Calculated properties

We ran DFT-PBEsol on orthorhombic SrIrFe (Imma) and found that its atomic volume is 18 Å3/atom.
We ran DFT (r2SCAN) on monoclinic La₂Si₂O₇ (C2/m) (at 10 GPa) and found that its atomic volume is 13 Å3/atom. In experiments on La2Si2O7 (P-1) at ambient pressure, the volume is 13.17 Å³/atom (diffraction).
We ran DFT-PBEsol on tetragonal SrIrNiBiSb (P4/nmm) and found that its atomic volume is 22 Å3/atom.
We ran DFT (r2SCAN) on Ti4VIn3 (I4/mmm) (+3% uniaxial strain along [100]) and found that its atomic volume is 18 Å3/atom.
When cubic WGa₁₂ (Im-3) is calculated with BEEF-vdW (remark: doubtful: this method may have relaxed the cell to another structure than the given one), the atomic volume is 19 Å3/atom.
When tetragonal V₂TaIr₉ (P4/mmm) is calculated with SevenNet-0 (machine-learned potential), the atomic volume is 15 Å3/atom.
We ran SevenNet-l3i5 (machine-learned potential) on tetragonal FeZn (P4/mmm) and found that its atomic volume is 13 Å3/atom.
We ran DFT-PBEsol on trigonal PdV₇Ge₄ (P-3m1) and found that its atomic volume is 13 Å3/atom.
When hexagonal FeCoPt (P6₃/mmc) (at 4.5 GPa) is calculated with EAM (force field), the atomic volume is 12 Å3/atom.
We ran DFT (LDA) on tetragonal Mn₂CoAl₃ (P4/mmm) (+3% isotropic strain within the (001) plane) and found that its atomic volume is 12 Å3/atom.
We ran HSE06+D3(BJ) on monoclinic C₄H₈N₂OS (P2₁/c) and found that its atomic volume is 10 Å3/atom. Experimentally, it has a volume of 10.29 Å³/atom (298 K, diffraction).
We ran MACE-MPA-0 (machine-learned potential) on Nb2Co2SiGe (P-4m2) (+2.4% uniaxial strain along [001]) and found that its atomic volume is 16 Å3/atom.
We ran SG4 on rhombohedral BaSrRhGe (R3m) and found that its atomic volume is 34 Å3/atom.
We ran DFT (r2SCAN) on Pd7Ni2Sn2Sb (P-3m1) (at 8 GPa) and found that its atomic volume is 15 Å3/atom.
When Ni2CuPb (Fm-3m) is calculated with DFT (r2SCAN), the atomic volume is 14 Å3/atom.
When U2Zr (P6/mmm) is calculated with PET-OMat-S (machine-learned potential), the atomic volume is 21 Å3/atom.
We ran PET-MAD-S 1.6 (machine-learned potential) on Mg3HgZn4Se8 (P3m1) (-2% biaxial strain in the (0001) plane) and found that its atomic volume is 24 Å3/atom.
When tetragonal Ba₂CuBr₆ (I4/mmm) is calculated with DFT (r2SCAN), the atomic volume is 30 Å3/atom.
When delta-AuSn (P6₃/mmc) (-1% isotropic strain within the (0001) plane) is calculated with AM05, the atomic volume is 23 Å3/atom. Experimentally, unstrained AuSn (P63/mmc) has a volume of 22.35 Å³/atom (diffraction).
When rhombohedral Y₂C₃N₆ (R-3c) (+1.2% isotropic strain within the (0001) plane) is calculated with DFT-PBEsol, the atomic volume is 16 Å3/atom.
When orthorhombic PdPtSi₂ (Pmc2₁) is calculated with TM, the atomic volume is 15 Å3/atom.
When MnAl6 (Cmcm) (-1.6% uniaxial strain along [010]) is calculated with PET-OMat-S (machine-learned potential), the atomic volume is 15 Å3/atom.
We ran DFT (r2SCAN) on hexagonal Y₃CuAg₂Mg₃ (P-62m) and found that its atomic volume is 23 Å3/atom.
When TaRu4Al3 (P4/mmm) is calculated with LAK, the atomic volume is 14 Å3/atom.
When hexagonal Y₃RuSn₃Ge₂ (P-62m) is calculated with DFT (r2SCAN), the atomic volume is 22 Å3/atom.
We ran OFR2 on tetragonal BaSrO₂ (P4/mmm) and found that its atomic volume is 19 Å3/atom.
We ran optB88-vdW on cubic IrAu₇ (Fm-3m) and found that its atomic volume is 18 Å3/atom.
When SrBi2O4 (C2/m) (at 1 GPa) is calculated with r2SCAN+D3(BJ), the atomic volume is 17 Å3/atom.
When trigonal HfTi₄Se₅Te₅ (P3m1) is calculated with rev-vdW-DF2, the atomic volume is 25 Å3/atom.
When orthorhombic TiNb₆In (Amm2) is calculated with DFT (r2SCAN), the atomic volume is 18 Å3/atom.
When cubic Rn (Im-3m) (at 1.5 GPa) is calculated with rVV10, the atomic volume is 52 Å3/atom.
We ran DFT (r2SCAN) on monoclinic Ta₃NbN₅ (Cm) and found that its atomic volume is 11 Å3/atom.